Compound & Symmetry & Case & experiment & Method & Remark & Result \\
\hline
CoFe2Mn & P3m1, No. 156 & - & - & MEAM (force field) & - & frequency of the lowest Γ-point optical mode (negative values denote imaginary frequencies) 89.22 cm-1 \\
MgNaBO3 & C2/c, No. 15 & - & - & PBEsol+D3(BJ) & doubtful: it includes the strain energy of another functional's geometry & E_form -2.5 eV per atom \\
AlNi6Pd & P4/mmm, No. 123 & - & - & GGA-PBEsol & - & cell length a 3.562 angstrom; lattice parameter c 7.069 angstrom; crystal density 8.991 g/cc; average nearest-neighbor distance ⟨dNN⟩ 2.486 angstrom \\
AlIn2P2As & P3m1, No. 156 & at 1 GPa & - & LDA & - & calculated electronic band gap 0.7 eV \\
AlSb & - & -2% uniaxial strain along [111] & unstrained AlSb (F-43m): band gap = 1.68 eV (27 K) & GW (G0W0 from PBE) & - & calculated electronic band gap 1.5 eV \\
NbTaC2 & P-6, No. 174 & - & - & RPBE & - & average volume per atom 13 Å³/atom \\
GaTi2 & P63/mmc, No. 194 & at 2.5 GPa & - & PET-OMat-S (machine-learned potential) & - & frequency of the lowest Γ-point optical mode (negative values denote imaginary frequencies) 95.49 cm-1 \\
MoSeTe & P-6m2, No. 187 & +3.6% biaxial strain in the (0001) plane, other dimensions held & - & rev-vdW-DF2 & - & frequency of the lowest Γ-point optical mode (negative values denote imaginary frequencies) 20.06 cm-1 \\
LaAuO2 & P63/mmc, No. 194 & - & - & GGA-PBE & - & average volume per atom 20 Å³/atom \\
TiHf2N3 & P2/m, No. 10 & - & - & GGA-PBE & - & average volume per atom 11 Å³/atom \\
Ti2SrBaO6 & Pmm2, No. 25 & - & - & GGA-PBE & - & E_form -3.3 eV per atom \\
Ti2RuAl & P4/mmm & - & - & MACE-MPA-0 (machine-learned potential) & - & C44 88.69 GPa; VRH Poisson's ratio 0.360; polycrystalline P-wave velocity 6.278 km/s; shear sound speed (polycrystalline) 2.937 km/s; Debye temperature from elastic constants 398.3 K \\